{"compound": "triclinic Li4Ni3Ti3Nb2O16", "space_group": "No. 1", "method": "r²SCAN+U", "calculated bandgap energy [eV]": 2.86}
{"compound": "orthorhombic silver gallium ditelluride", "space_group": "No. 72", "method": "r²SCAN+rVV10", "calculated bandgap energy [eV]": 0.00, "expt.": "AgGaTe2 (I-42d): band gap 1.32 eV"}
{"compound": "orthorhombic Ca3VN3", "space_group": "No. 63", "method": "HSE06", "calculated bandgap energy [eV]": 1.88}
{"compound": "tetragonal Ga2GeS", "space_group": "No. 122", "method": "HSEsol", "calculated bandgap energy [eV]": 1.61}
{"compound": "rhombohedral Sr2SbCl", "space_group": "No. 166", "method": "r²SCAN", "calculated bandgap energy [eV]": 1.37}
{"compound": "triclinic C3H8ON2F", "space_group": "No. 1", "method": "HSE06+D3", "calculated bandgap energy [eV]": 6.80}
{"compound": "trigonal Bi4SnTe7", "space_group": "No. 164", "method": "HSE06", "calculated bandgap energy [eV]": 0.67}
{"compound": "orthorhombic Ti5Nb2O14", "space_group": "No. 65", "method": "HSEsol", "calculated bandgap energy [eV]": 0.58}
{"compound": "Nb2O2(Se2O5)(SeO3)2", "space_group": "Pc", "method": "r²SCAN", "calculated bandgap energy [eV]": 2.82}
{"compound": "orthorhombic (NH4)2HgCl4", "space_group": "No. 64", "method": "HSE06+D3", "calculated bandgap energy [eV]": 3.15}
{"compound": "rhombohedral La2(CN2)3", "space_group": "No. 167", "method": "HSE06", "calculated bandgap energy [eV]": 4.94}
{"compound": "monoclinic YCu2ScTe4", "space_group": "No. 10", "method": "r²SCAN+rVV10", "calculated bandgap energy [eV]": 0.31}
{"compound": "orthorhombic calcium scandium oxide", "space_group": "No. 62", "method": "DD-RSH-CAM", "calculated bandgap energy [eV]": 6.65}
{"compound": "ScTaRu2", "space_group": "Fm-3m", "method": "PBEsol", "calculated bandgap energy [eV]": 0.00}
{"compound": "orthorhombic Mg2CdO3", "space_group": "No. 71", "method": "HSE06", "calculated bandgap energy [eV]": 3.28}
{"compound": "orthorhombic lithium indium disulfide", "space_group": "No. 33", "method": "HSE06", "calculated bandgap energy [eV]": 3.32, "expt.": "band gap 3.57 eV (orthorhombic, direct)"}